First-principles data

AlLiLu4Se8 in F-43m, No. 216 ((110)-plane biaxial strain: +2.4%) was studied in PBEsol, where its volume per atom equals 25.9 Å³/atom.
Within PBE, normal spinel In2MgS4 is found to have a volume per atom of 23.0 Å³/atom. Experimentally, it has a volume of 21.80 Å³/atom (diffraction).
Ge3Si2Sn in Cc, No. 9 was studied in PET-OMat-S (machine-learned potential), where its volume per atom equals 24.2 Å³/atom.
galena (PbS) in Fm-3m was studied in PBE, where its volume per atom equals 27.1 Å³/atom. Experimentally, PbS (Fm-3m) has a volume of 25.86 Å³/atom (120 K, diffraction).
Within rev-vdW-DF2, Br3Ni in R-3, No. 148 is found to have a volume per atom of 24.5 Å³/atom.
CdF4Zn in Cmmm, No. 65 (-3% uniaxial strain parallel to [100]) was studied in PET-OMAD-S+D3(BJ) (machine-learned potential), where its volume per atom equals 13.1 Å³/atom.
Within rev-vdW-DF2, BiGaGe2S5 in P3m1, No. 156 is found to have a volume per atom of 21.2 Å³/atom.
O6Si2Sn in C2, No. 5 ((010)-plane biaxial strain: +2.4%) was studied in rigid-ion Morse (force field), where its volume per atom equals 15.6 Å³/atom.